Computed values

compound, space group, case, functional, remark, result, experiment
beta-Al2TiO5, -, "uniaxial strain ∥ [001]: +2%, transverse dimensions constant", r2SCAN meta-GGA, without LO-TO splitting, highest optical phonon frequency at Γ 880 cm-1, -
Tl2PdClBr3, "Amm2, No. 38", -, DFT (PBEsol), -, compression modulus 16 GPa, -
wurtzite BeSe, -, -, WC, -, V/N 17.0 Å³ per atom, -
ScZrRuPt, "F-43m, No. 216", "(001) biaxial strain, ε∥ = +2%, ε⊥ = 0", LDA (VWN), -, calculated Eg 0.00 eV, -
Hf2TaNbC4, Cmmm, -, HSE06 hybrid DFT, -, calculated Eg 0.00 eV, -
Li2Ca2SbBi, P-6m2, -, SevenNet-l3i5 (machine-learned potential), -, compression modulus 34 GPa, -
TiNb5, "Cmmm, No. 65", 2.5 GPa, r2SCAN meta-GGA, -, frequency of the lowest Γ-point optical mode (negative values denote imaginary frequencies) 92.36 cm-1, -
YLaSi2, "Pmc2_1, No. 26", -, HSE06 hybrid DFT, -, E_f -0.85 eV/atom, -
linzhiite (FeSi2), -, -1% uniaxial strain parallel to [001], PET-OMat-S (machine-learned potential), -, V/N 12.4 Å³ per atom, unstrained FeSi2 (P4/mmm): volume = 12.88 Å³/atom (diffraction)
Lu2Zn2Al4SiGe, "Amm2, No. 38", -, DFT (PBEsol), -, ρ_calc 6.536 g/cm3; average nearest-neighbor distance 2.534 Å; length of lattice vector a 5.666 Å; unit-cell edge length b 5.673 Å; c-axis lattice parameter 10.90 Å; mean bond length between the Lu site and its 16 nearest neighbours 3.224 Å, -
KZrF5, "Immm, No. 71", "(001) biaxial strain, ε = -0.5%", r2SCAN meta-GGA, -, calculated Eg^dir 6.788 eV, -
Sr3STe2, I4/mmm, -, DFT (PBEsol), -, "frequency of the lowest Γ-point optical mode (negative values denote imaginary frequencies) 43.42 cm-1; ⟨ε∞⟩ 5.866; average κL at 300 K 3.302 W/(m·K); 300 K lattice thermal conductivity (LTC) transverse to the c axis 3.888 W/(m·K); κl,avg (300 K, no isotope scattering) 3.344 W/(m·K); direction-averaged n(0) 2.422", -
NaAgBr2, R-3m, -, r2SCAN meta-GGA, without LO-TO splitting, highest optical phonon frequency at Γ 161 cm-1, -
Mg2SiO4, Cmc21, at 20 GPa, r2SCAN+D3(BJ), -, ⟨ε∞⟩ 3.030; direction-averaged n(0) 1.741, "Mg2SiO4 (forsterite, Pnma) at ambient pressure: refractive index = 1.66 (at 589 nm)"
B1 AlN, -, "(001) biaxial strain, ε = -2.4%", mBEEF, -, strain energy Es 17.21 meV atom⁻¹; mean biaxial stress (tension positive) -14.37 GPa, -
IrCu8, I4/mmm, +0.75% uniaxial strain along [110], r2SCAN meta-GGA, -, length of lattice vector a 7.641 Å; c-axis lattice parameter 3.647 Å; ρ_calc 10.93 g/cm3; average nearest-neighbor distance 2.518 Å; shortest Ir nearest-neighbour distance 2.569 Å; maximum distance from Ir to its first-shell neighbors 2.589 Å, -